{"formula": "W2Mo2SSe7", "sg": "P3m1", "xc": "PBE+D3(BJ)", "CBM effective mass [mₑ]": 0.64}
{"formula": "Cr3Co3Ge2", "sg": "P-6m2", "xc": "MACE-MPA-0 (machine-learned potential)", "remark": "without LO-TO splitting", "top zone-centre optical mode [cm-1]": 279}
{"formula": "B2 OsSi", "xc": "DFT-PBEsol", "ρ_calc [g/cm³]": 14.29, "average nearest-neighbor distance [Å]": 2.545, "unit-cell parameter a [Å]": 2.938, "shortest Os nearest-neighbor distance [Å]": 2.545, "experiment": "density 13.98 g/cm³ (CsCl type), a = 2.963 Å (CsCl type)"}
{"formula": "wurtzite MgO", "sg": "P63mc", "xc": "DFT-PBE", "atomic volume [Å3/atom]": 12.1, "experiment": "MgO (Fm-3m): volume 9.35 Å³/atom (300 K, diffraction)"}
{"formula": "Pb2SSe", "sg": "#10", "xc": "DFT-PBEsol", "incompressibility [GPa]": 57}
{"formula": "VGe3", "sg": "Pm-3n", "case": "on the lattice of NbGe3", "xc": "DFT-PBE", "average nearest-neighbor distance [Å]": 2.665, "mean distance between the vanadium site and the 12 closest atoms [Å]": 2.894}
{"formula": "Sr3Hf2SnO9", "sg": "#164", "xc": "DFT-PBEsol", "ρ_calc [g/cm³]": 7.173, "average nearest-neighbor distance [Å]": 2.210, "unit-cell parameter a [Å]": 5.775, "unit-cell edge length c [Å]": 7.073, "mean distance between the tin site and the 6 closest atoms [Å]": 2.039}
{"formula": "Na6CSe", "sg": "#187", "xc": "PET-OMat-S (machine-learned potential)", "atomic volume [Å3/atom]": 23.3}
{"formula": "GaInO3", "sg": "#167", "xc": "DFT-PBEsol", "CBM effective mass [mₑ]": 0.17}
{"formula": "Sc3C2Cl", "sg": "#164", "xc": "TASK", "theoretical E_g^dir [eV]": 1.141}
{"formula": "InSe", "sg": "#140", "xc": "DFT-PBE", "atomic volume [Å3/atom]": 29.1}
{"formula": "SrCaZrFeO6", "sg": "#216", "xc": "DFT-PBE", "enthalpy of formation [eV per atom]": -2.59}
{"formula": "Cd5ZnS5Se", "sg": "#156", "xc": "PW91", "remark": "doubtful: it includes the strain energy of another functional's geometry", "enthalpy of formation [eV per atom]": -0.65}
{"formula": "SrCaPI", "sg": "#25", "xc": "optB88-vdW", "CBM effective mass [mₑ]": 0.32}
{"formula": "Lu2CrMn3", "sg": "#63", "xc": "DFT-PBE", "maximum spin magnetic moment on a single atom [μ_B]": 2.120}
{"formula": "Ga5ScN6", "sg": "#146", "xc": "DFT-r2SCAN", "lowest zone-center optical phonon frequency (negative if imaginary) [cm-1]": 144.4, "direction-averaged optical dielectric constant": 5.642, "directionally averaged long-wavelength refractive index": 2.375, "Δn (n_e − n_o)": 0.041}